{"compound": "trigonal BiNiTeO6", "space_group": "P-31c, no. 163", "method": "HSE", "theoretical band gap Eg [eV]": 0.4}
{"compound": "rhombohedral Rb6OCl3", "space_group": "R-3c, no. 167", "method": "HSE", "theoretical band gap Eg [eV]": 0.7}
{"compound": "Cs6InS4", "space_group": "P63mc", "method": "HSE", "theoretical band gap Eg [eV]": 0.7}
{"compound": "LuYO2(O2)", "space_group": "Cm", "method": "GW (G0W0@r2SCAN)", "theoretical band gap Eg [eV]": 6.6}
{"compound": "monoclinic Cu2CdSnTe3S", "space_group": "Cm, no. 8", "method": "GW (G0W0@HSE06)", "theoretical band gap Eg [eV]": 0.9}
{"compound": "orthorhombic CaVSb2O8", "space_group": "Cmmm, no. 65", "method": "HSE", "theoretical band gap Eg [eV]": 2.2}
{"compound": "SrCu2O2", "space_group": "I41/amd", "method": "GW (G0W0@r2SCAN)", "theoretical band gap Eg [eV]": 3.2, "experiment": "band gap = 3.3 eV (tetragonal, direct)"}
{"compound": "cubic AgSbO3 (silver metaantimonate)", "space_group": "Fd-3m, no. 227", "system": "based on the r2SCAN crystal structure", "method": "G0W0@PBE", "theoretical band gap Eg [eV]": 2.3, "experiment": "band gap = 2.3 eV (powder, spectroscopic ellipsometry)"}
{"compound": "zircon-type europium vanadate", "system": "based on the r2SCAN crystal structure", "method": "CAM-B3LYP", "theoretical band gap Eg [eV]": 7.0}
{"compound": "tetragonal AgCuInGaSe4", "space_group": "I-4, no. 82", "method": "GW (G0W0@r2SCAN)", "theoretical band gap Eg [eV]": 1.0}
{"compound": "tetragonal CuHg2GaS4", "space_group": "I-4, no. 82", "method": "GW (G0W0@HSE06)", "theoretical band gap Eg [eV]": 1.2}
{"compound": "rhombohedral Ra4YIr3O12", "space_group": "R-3m, no. 166", "method": "HSE", "theoretical band gap Eg [eV]": 1.0}